First-principles data

Formula; Space group; Case; experiment; Functional; V/N [Å³ per atom]
Y3In3AlGaN8; Cm; -1.2% uniaxial strain along [001]; -; DFT-LDA; 12.0
Nb2CN; Pm; -3% biaxial strain in the (100) plane; -; DFT (PBEsol); 10.4
Hf2Zr4C3N3; Cm; -; -; r2SCAN meta-GGA; 12.4
Cd2SeSO8; Amm2; -1.6% biaxial strain in the (001) plane; -; CHGNet 0.3.0+D3(BJ) (machine-learned potential); 13.6
FeSi-type ruthenium monosilicide; -; -; -; AM05; 12.8
ZrTi5N6; C2/m; [010] axis strained uniaxially by +1.2%; -; DFT (PBEsol); 9.8
lithium orthoantimonate; P-43m; -; Li3SbO4 (P2/c): volume = 9.49 Å³/atom (293 K, diffraction); DFT (PBE); 20.0
zirconium ditelluride; P-3m1; -; -; DFT-LDA; 27.7
ordered Zr0.5Hf0.5Si2; C2/m; -; -; DFT (PBEsol); 16.1
ordered Hg0.5Cd0.5S0.5Te0.5; R3m; -; -; Stillinger-Weber (force field); 29.0
V2OSeI2; P4mm; -; -; SevenNet-0 (machine-learned potential); 27.8
Ti2NbTa2C5; R3m; -; -; MACE-MPA-0 (machine-learned potential); 10.8
SnHf5N8; R-3m; -; -; MACE-MPA-0 (machine-learned potential); 13.2
ZrSi3O8; Fmm2; -; -; DFT-LDA; 20.1
Cr2AlSbSe6; R3; -; -; DFT (PBEsol); 22.9
MnCo7; Cmm2; -; -; DFT (PBE); 11.1
chalcopyrite magnesium silicon phosphide; -; -; volume = 20.65 Å³/atom (diffraction); DFT (PBEsol); 20.7
Li2NbOsS6; R-3; P = 6 GPa; -; SevenNet-l3i5 (machine-learned potential); 16.5
ordered Hf0.25Zr0.25Ti0.5Se2; Pmm2; (001) plane strained biaxially by -1%; -; CHGNet 0.3.0 (machine-learned potential); 24.4
CuSn2ZnO4; Imm2; P = 3 GPa; -; r²SCAN+rVV10; 15.2
InAl2Sb3; I-4m2; -; -; DFT (PBEsol); 31.0
SrPbAsI; Pmm2; at 2 GPa; -; DFT-LDA; 39.5
Cd2SSe; P3m1; -; -; DFT (PBEsol); 26.4
Sn2PbSi; R3m; [0001] axis strained uniaxially by -1%; -; MACE-MPA-0 (machine-learned potential); 32.6
BiAs; P63mc; -; -; PET-MAD-S 1.6 (machine-learned potential); 33.8
RbNbF3; Pm-3m; [110] axis strained uniaxially by -1.2%; -; DFT (PBE); 16.5
Al2GeSiO7; Cm; -; -; DFT (PBEsol); 10.5
TiSi; Cmmm; -; -; PET-OMAD-S (machine-learned potential); 14.1
NaCdSb; Pnma; (100) plane strained biaxially by +1.2%; -; r2SCAN meta-GGA; 27.4
TiHfSi; P63/mmc; -1.2% biaxial strain in the (0001) plane; -; PET-OMAD-S (machine-learned potential); 16.1
ZrWMo; Imma; (001) plane strained biaxially by +1%; -; PW91; 18.7
tetragonal CsAuI3; I4/mmm; -; volume = 41.49 Å³/atom (297 K, diffraction); DFT (PBE); 44.8